PET-OMat-S (machine-learned potential) gives monoclinic ordered Li0.5Na0.5BiSe2 in P2/m, #10 a compression modulus of 35 GPa.

DFT (LDA) gives monoclinic CsNaLiSb in P2_1/m, #11 (remark: doubtful: it includes the strain energy of another functional's geometry) an E_f of -0.48 eV per atom.

DFT (r2SCAN) predicts that orthorhombic BaGa2Se4 in Cccm, #66 (+2.25% biaxial strain in the (010) plane) has a mean atomic volume of 30.3 Å^3/atom.

TPSS predicts that CN in Pnnm has a computed band-gap energy of 4.06 eV.

SG4 gives trigonal Ni9AuSn2 in P-3m1, #164 a DOS near E_F (about ±0.4 eV) of 1.237 states/eV per atom.

DFT-PBEsol gives tetragonal YGe2 in I4_1/amd, #141 (+1% biaxial strain in the (001) plane) a DOS near E_F (about ±0.2 eV) of 0.330 states/eV per atom, an E_strain of 1.979 meV atom⁻¹ and a mean in-plane stress σ_∥ (positive = tensile) of 1.483 GPa.

hybrid DFT (HSE06) gives Ru2FeAl in Fm-3m (spins up-up-down-down) a net magnetic moment μ of 0.08 μ_B/atom.

DFT (r2SCAN) predicts that monoclinic Lu2ScAlO6 in C2/m, #12 (+1.5% uniaxial strain along [010]) has a cell parameter a of 9.254 Å, a b-axis lattice constant of 5.446 Å, a cell length c of 5.288 Å, a density of 7.710 g/cm3, a mean nearest-neighbour distance of 1.977 Å and a minimum distance from Lu to its nearest neighbors of 2.159 Å.

LAK predicts that tetragonal In2B3N5 in I-4m2, #119 (at 8 GPa) (remark: doubtful) has a direction-averaged hole mass m_h (harmonic mean) of 0.589 m_e.

DFT-PBEsol predicts that MnCo2Al2Ga2 in P4mm has a cell parameter a of 3.988 Å, a cell length c of 5.691 Å, a density of 6.719 g/cm3 and a mean nearest-neighbour distance of 2.426 Å.

DFT-PBEsol gives InAl2B2As5 in P1 (P1 order with 63% unlike pairs) an E_f of -0.07 eV per atom.

DFT (r2SCAN) predicts that orthorhombic ordered Cd0.5Hg0.5Se0.5Te0.5 in Pmm2, #25 (+1% biaxial strain in the (010) plane) has a mean atomic volume of 32.6 Å^3/atom.

DFT (r2SCAN) gives GdNbO4 in I41/a (-1.2% biaxial strain in the (001) plane) a maximum site-projected spin moment of 6.749 μ_B.

DFT-PBEsol predicts that NpIr2Si2 in P4/nmm (+1.5% uniaxial strain along [001]) (remark: not the ground state) has a cell parameter a of 4.060 Å, a cell length c of 9.959 Å, a density of 13.71 g/cm3, a mean nearest-neighbour distance of 2.531 Å, a minimum distance from Np to its nearest neighbors of 3.083 Å and a distance from Np to its farthest first-shell neighbor of 3.264 Å.

BKS (force field) predicts that alpha-cristobalite SiO2 has a mean atomic volume of 13.2 Å^3/atom. Experimentally, SiO2 (P41212) has a volume of 14.40 Å³/atom (338 K, diffraction).

DFT (r2SCAN) predicts that rhombohedral CdIrF6 in R-3, #148 has a net magnetic moment μ of 0.12 μ_B/atom.

optB88-vdW predicts that tetragonal Ca2Zn5Al2 in P4/mmm, #123 (remark: doubtful) has a DOS near E_F (about ±0.2 eV) of 0.446 states/eV per atom.

vdW-DF predicts that rhombohedral ordered GaAs0.4Sb0.6 in R3m, #160 has a DOS near E_F (about ±0.2 eV) of 0.049 states/eV per atom.

PET-OMat-S (machine-learned potential) gives orthorhombic ordered Zr0.5Ti0.5FeIrGa in I222, #23 a G_H of 80.64 GPa, a Hill-averaged Young's modulus of 214.6 GPa, a highest Gamma-point phonon wavenumber of the calculated cell of 327.6 cm-1, an energy relative to the P-4m2 ordering with 100% unlike pairs of 48.59 meV atom⁻¹, a Poisson's ratio (Hill) of 0.330 and a longitudinal sound speed in the polycrystalline material of 5.322 km/s.

DFT (r2SCAN) gives hexagonal Na3In3Ga2N6 in P-6, #174 a DOS near E_F (about ±0.4 eV) of 0.461 states/eV per atom.

DFT-PBEsol predicts that triclinic CaC2 in P-1, #2 (started as P-1 (form 2)) has an E_f of 0.07 eV per atom. Experimentally, CaC2 (C11, I4/mmm) has a formation enthalpy of -59.8 kJ/mol, or -0.207 eV/atom (298 K).

hybrid DFT (HSE06) gives cubic AuCuGaAl in F-43m, #216 a computed band-gap energy of 0.00 eV.

HISS predicts that monoclinic C24H16 in P2_1, #4 (at 8 GPa) has a computed band-gap energy of 0.70 eV. Measurements on C24H16 (P21) find an optical gap of 2.21 eV (film, UV-vis absorption onset).

BEEF-vdW gives orthorhombic In5Al2P5As2 in Imm2, #44 (remark: doubtful: it includes the strain energy of another functional's geometry) an E_f of -0.30 eV per atom.

rVV10 gives rhombohedral SbBS in R-3m, #166 a mean atomic volume of 18.3 Å^3/atom.

DFT (r2SCAN) gives hexagonal LaCu3Al2 in P6/mmm, #191 a computed band-gap energy of 0.00 eV.

DFT (r2SCAN) gives tetragonal Y5CoAu4 in P4/mmm, #123 a net magnetic moment μ of 0.09 μ_B/atom.

rev-vdW-DF2 predicts that orthorhombic RuCoNiCu2Al5 in Amm2, #38 has a net magnetic moment μ of 0.01 μ_B/atom.

PET-OMAD-S (machine-learned potential) predicts that monoclinic Pb6CdSnSe8 in P2/m, #10 (-1% uniaxial strain along [100]) has a mean atomic volume of 27.3 Å^3/atom.

DFT-PBEsol predicts that rhombohedral Na3ScCl6 in R-3, #148 has an E_f of -2.00 eV per atom.

PET-OMat-S (machine-learned potential) predicts that orthorhombic Ca4NiAg3 in Pmm2, #25 has a compression modulus of 37 GPa.

DFT-PBEsol gives orthorhombic La3S4 in Cmmm, #65 an E_f of -2.12 eV per atom. Experimentally, La3S4 (I-43d) has a formation enthalpy of -401 kcal/mol, or -2.48 eV/atom (298 K).